GGA-PBEsol gives indium monotelluride (InTe) (Fm-3m) an energy of formation of -0.29 eV per atom. In experiments on InTe (I4/mcm), the formation enthalpy is -71.2 kJ/mol, or -0.369 eV/atom (298.15 K, direct synthesis in a calorimetric bomb).
PET-OMat-S (machine-learned potential) gives Ni3C (P6322) an energy of formation of 0.03 eV per atom. When Ni3C (R-3c) is measured, the formation enthalpy is 9.2 kcal/mol, or 0.0997 eV/atom (298 K).